Task: estimate the GGA-PBEsol result for Cu4AlGa2BS8 (space group C2) (remark: doubtful: it relaxed to a cell whose proportions differ from the given one's by over 8%).
Answer: V/N 17.2 Å³/atom

Task: estimate the rev-vdW-DF2 result for Ge4Bi3SbS4Te6 (space group Cm, No. 8).
Answer: V/N 28.4 Å³/atom

Q: What does PET-MAD-S 1.6+D3(BJ) (machine-learned potential) give for RaGa2Br6 (space group R3, No. 146)?
A: The V/N is 35.4 Å³/atom.

Task: estimate the PET-OMAD-S (machine-learned potential) result for Ba3Ag2Zn4 (space group C2/m, No. 12).
Answer: V/N 27.5 Å³/atom

Task: estimate the r²SCAN result for HfZr3N4 (space group P4/mmm, No. 123).
Answer: V/N 11.9 Å³/atom

Task: estimate the PET-OMat-S (machine-learned potential) result for Cu3AsTe4 (space group Pmn21, No. 31).
Answer: V/N 27.2 Å³/atom

Q: What does MACE-MPA-0 (machine-learned potential) give for Cs2CuAuCl6 (space group I4/mmm)?
A: The V/N is 30.5 Å³/atom.

Task: estimate the PET-OMat-S+D3(BJ) (machine-learned potential) result for CdHg6SeS6 (space group Imm2).
Answer: V/N 26.3 Å³/atom

Task: estimate the r²SCAN result for Ca3ScNSb2 (space group Immm).
Answer: V/N 24.4 Å³/atom

Task: estimate the r²SCAN result for CsMgBr3 (space group P63/mmc, No. 194).
Answer: V/N 33.3 Å³/atom

Q: What does r2SCAN+rVV10 give for RbMnBr3 (space group P63/mmc, No. 194) (remark: not the ground state)?
A: The V/N is 30.5 Å³/atom.
Measurements on RbMnBr3 (P63/mmc) find a volume of 31.55 Å³/atom (diffraction).

Task: estimate the r²SCAN result for MgAg2In (space group Fm-3m, No. 225).
Answer: V/N 18.7 Å³/atom

Q: What does GGA-PBEsol give for Ti3IrO (space group Cmcm, No. 63)?
A: The V/N is 13.1 Å³/atom.

Q: What does PET-OMat-S (machine-learned potential) give for KYTe4 (space group P4/nbm)?
A: The V/N is 35.1 Å³/atom.

Task: estimate the GGA-PBEsol result for IrPt3 (space group Pm-3m, No. 221).
Answer: V/N 14.8 Å³/atom

Task: estimate the SevenNet-0 (machine-learned potential) result for La2NiS (space group Cmcm, No. 63).
Answer: V/N 25.2 Å³/atom

Q: What does GGA-PBEsol give for MgScIr2Ga2 (space group P-3m1, No. 164)?
A: The V/N is 15.4 Å³/atom.

Task: estimate the r²SCAN result for Ta2SnO6 (space group C2/m, No. 12).
Answer: V/N 14.5 Å³/atom
As measured, Ta2SnO6 (Cc) has a volume of 12.85 Å³/atom (diffraction).

Task: estimate the r²SCAN result for Sr2Zn2GeSn (space group P-6m2, No. 187).
Answer: V/N 26.4 Å³/atom

Task: estimate the r²SCAN result for CdHgMg4S4Se2 (space group Pm, No. 6).
Answer: V/N 24.7 Å³/atom

Q: What does GGA-PBEsol give for CoCu4 (space group R-3m, No. 166)?
A: The V/N is 11.1 Å³/atom.

Task: estimate the GGA-PBEsol result for Mg4ZnCd5Se8Te2 (space group Cm, No. 8).
Answer: V/N 28.1 Å³/atom

Q: What does GGA-PBEsol give for UTi2O6 (space group C2/m, No. 12)?
A: The V/N is 12.1 Å³/atom.
As measured, it has a volume of 12.45 Å³/atom (diffraction).

Q: What does HSE give for Mg2Y4MnCrB2 (space group I4/mmm)?
A: The V/N is 22.5 Å³/atom.